DFT results

| Compound | Symmetry | System | Theory | Result | experimental value |
|---|---|---|---|---|---|
| FeSi2 | P42/mnm | - | PET-OMat-S (machine-learned potential) | volume 14.8 Å³ per atom | FeSi2 (P4/mmm): volume 12.47 Å³/atom (diffraction) |
| Sr3AsSb | Pmmn | (100) surface, 4.7 Å film | HSEsol | computed smallest direct gap 0.491 eV | - |
| CuNiRuTa | Pmmm, no. 47 | Sc incorporated on the Ta sublattice (Sc_Ta), 1 out of 8 | r2SCAN | substitution energy -0.62 eV | - |
| ordered Hg₀.₂₅Zn₀.₇₅S₀.₇₅Te₀.₁₂₅Se₀.₁₂₅ | Pm, no. 6 | - | MACE-MPA-0+D3(BJ) (machine-learned potential) | bulk modulus 66 GPa | - |